Benchmark for Na2ZnV2O7 (P-421m)

Lattice constant c
- calculated, PBE+U: 5.209 Å
- experiment: 5.113 Å (X-ray and neutron powder diffraction)

Lattice constant a
- calculated, PBE+U: 8.408 Å
- experiment: 8.271 Å (X-ray and neutron powder diffraction)